compound & symmetry & case & theory & result & measured \\
\hline
Ba$_3$SrGe$_2$ & P$\bar{6}$2m & - & r2SCAN meta-GGA & shear modulus 15 GPa; modulus of elasticity in tension 37 GPa & - \\
VO2F & Pcca & - & r2SCAN+rVV10 & volumetric mass density 3.01 g/cm^3; energy above the lowest-energy combination of other phases 24 meV per atom; energy of cohesion 5.53 eV atom⁻¹ & - \\
NiTi(PO$_4$)$_2$ & Pnnm & - & r2SCAN+U & shear modulus 74 GPa; modulus of elasticity in tension 178 GPa & - \\
Ac$_2$MgSiO$_6$ & Fm$\bar{3}$m & - & r2SCAN meta-GGA & mean atomic volume 11.7 A^3/atom & - \\
TiAlB4 & P6/mmm & - & r2SCAN meta-GGA & mean atomic volume 8.5 A^3/atom & - \\
In$_6$Ga$_7$BiP$_{14}$ & R3 & - & r2SCANh & mean atomic volume 23.3 A^3/atom & - \\
Fe$_3$Zn & P4$_2$/mcm & - & r2SCAN meta-GGA & maximum local magnetic moment 2.80 Bohr magnetons; volume magnetization μ$_{0M}$ 1.87 T; abs(P(E$_F$)) 39 %; energy gain of the FM state over the most stable alternative spin configuration 87 meV per magnetic atom & - \\
TlYO$_2$ & R$\bar{3}$m & - & r2SCAN+rVV10 & net spin moment 0.00 μB/atom & - \\
Ga9Al7O24 & R3 & - & r2SCAN meta-GGA & hydrogenic donor binding energy 39.7 meV; effective Bohr radius of a hydrogenic donor 14.9 Å; static dielectric constant for point-charge screening 12.1 & - \\
HfNI & Pmmn & - & r2SCAN meta-GGA & shear modulus 24 GPa; modulus of elasticity in tension 57 GPa & - \\
Hg$_3$Ti$_5$Br$_{10}$ & P3m1 & - & rev-vdW-DF2 & volumetric mass density 6.34 g/cm^3; energy above the lowest-energy combination of other phases 23 meV per atom & - \\
ZB InP & - & (100) face & r2SCAN+rVV10 & E$_{surf}$ 1.09 J/m^2 & InP (F-43m): surface energy = 0.86 J/m² ((110) face, fracture surface energy) \\
Ba$_3$Zr$_2$S$_7$ & C2 & - & HSE06 hybrid DFT & calculated lowest direct bandgap 1.51 eV & Ba3Zr2S7 (P42/mnm): band gap = 1.28 eV (single crystal, 295 K, photoluminescence peak) \\
CaCd(AsO$_4$)(OH) & Pnnm & - & r2SCAN+U, scaled to measurement & r2SCAN+U-derived photon energy of Mn(II) emission 1.80 eV & - \\
Ti30WMo6N39 & P1 & - & r2SCAN meta-GGA & shear modulus 191 GPa; modulus of elasticity in tension 469 GPa & - \\
SrN$_2$ & I4/mmm & - & r2SCAN+rVV10 & net spin moment 0.00 μB/atom & - \\
CoNi$_2$B & Pnma & - & r2SCAN meta-GGA & net spin moment 0.48 μB/atom & - \\
CoRuP$_2$ & P2$_1$ & - & r2SCAN meta-GGA & K$_0$ 213 GPa & - \\
SrNiO$_3$ & P$\bar{3}$c1 & - & r2SCAN+U & shear modulus 45 GPa; modulus of elasticity in tension 116 GPa & - \\
La$_3$MgN & Pm$\bar{3}$m & - & r2SCAN+rVV10 & volumetric mass density 5.49 g/cm^3; energy above the lowest-energy combination of other phases -34 meV per atom; energy of cohesion 4.59 eV atom⁻¹; electronic density of states at the Fermi level N(E$_F$) 0.85 per eV per atom & - \\
MoSn$_{16}$Ge$_{15}$Si$_{31}$As & P1 & - & r2SCAN meta-GGA & mean atomic volume 24.2 A^3/atom & - \\
CaScGaO$_4$ & Pnma & - & HSE06 hybrid DFT & calculated bandgap 5.27 eV & - \\
Zr$_{24}$OsW$_7$N$_{48}$ & Cm & (021) face & r2SCAN meta-GGA & E$_{surf}$ 0.99 J/m^2 & - \\
Pd$_6$SiSb & Pmc2$_1$ & - & r2SCAN meta-GGA & ΔE$_f$ -0.46 eV atom⁻¹ & - \\